First-principles data

Calculations on BaHfGe (P4/nmm, tetragonal) with MACE-MPA-0 (machine-learned potential) (remark: without LO-TO splitting) yield a highest zone-center phonon of 137 cm⁻¹.

With DFT-LDA, we obtain for zinc-blende SiGe a shear modulus (Hill average) of 62.21 GPa, a Young's modulus (Hill average) of 150.3 GPa and an energy relative to the Imm2 structure of 9.48 meV/atom.

Calculations on SrTl (Pm-3m, cubic) with DFT (PBE) (remark: doubtful) yield a volume of 35.0 Å³ per atom. In the lab, it shows a volume of 32.58 Å³/atom (diffraction).

Calculations on In3AlO6 (Cm) with DFT (PBEsol) yield a hole mass (harmonic mean over directions) of 1.515 m_e.

With SevenNet-l3i5+D3(BJ) (machine-learned potential), we obtain for Sr2TiSnO6 (P4/mmm, tetragonal) a formation energy of -2.77 eV per atom.

With DFT-LDA, we obtain for Sn4S4Se3Te (P3m1, trigonal) (+2% uniaxial strain parallel to [11-20]) a density of states within about 0.4 eV of the Fermi level of 0.172 states/eV per atom.

Calculations on GdScTe2 (R-3m, rhombohedral) (uniaxially strained by +1.6% along [1-100], zero transverse strain) with DFT (PBEsol) yield a mean Fermi velocity of 2.855 10⁵ m/s, a largest spin moment on one atom of 6.670 μB, an energy relative to the unstrained cell of 1.988 meV/atom and a uniaxial stress, positive in tension of 1.549 GPa.

Calculations on HfWN (P31m, trigonal) ((11-20) biaxial strain, ε = +0.8%) with r2SCAN meta-GGA yield a strain normal to the (11-20) plane of -0.588 %.

With DFT (PBE), we obtain for GeSi3 (R3m) a theoretical smallest direct gap of 1.046 eV.

With DFT (PBEsol), we obtain for cubic perovskite CsCdF3 a lattice constant a of 4.471 Å, a density of 5.617 g/cm³, a mean distance to the nearest neighbour of 2.421 Å, a shortest distance from Cs to its first shell of neighbours of 3.162 Å and a longest distance from Cs to its first shell of neighbours of 3.162 Å. Measurements on it find a = 4.465 Å (cubic perovskite) and a density of 5.639 g/cm³ (perovskite (cubic), 298 K, X-ray).

Calculations on Si2GeC (P63mc, hexagonal) ((0001) biaxial strain, ε = +3%) with DFT-LDA yield a density of states at the Fermi level of 0.177 states/eV per atom, an energy relative to the unstrained cell of 17.45 meV/atom and a mean in-plane stress, positive in tension of 6.326 GPa.

With SCAN, we obtain for willemite-II Si3N4 ((111) biaxial strain, ε = -0.5%) a volume of 9.4 Å³ per atom. Experimentally, unstrained Si3N4 (P63/m) has a volume of 10.40 Å³/atom (295 K, diffraction).